Calculated properties

Crystal & Symmetry & System & Method & Remark & Highest phonon wavenumber at q = 0 (without LO–TO splitting) [cm⁻¹] & experiment \\
\hline
zinc blende Si$_{0.5}$Ge$_{0.5}$ & - & +2.4% equibiaxial strain in (110) & GFN1-xTB (tight binding) & without LO-TO splitting & 321 & Si0.5Ge0.5 (diamond-type random alloy, Fd-3m): highest zone-centre phonon 490 cm⁻¹ (film, 300 K, Raman scattering) \\
trigonal CdPb$_{2}$SeTe$_{2}$ & P-3m1 & - & PBE & without LO-TO splitting & 129 & - \\
anatase TiO2 & I41/amd & - & PBE & without LO-TO splitting & 601 & highest zone-centre phonon 639 cm⁻¹ (anatase, powder, Raman) \\
monoclinic ordered NiSi$_{0.75}$Ge$_{0.25}$ & Pm & - & MACE-MPA-0 (machine-learned potential) & without LO-TO splitting & 360 & - \\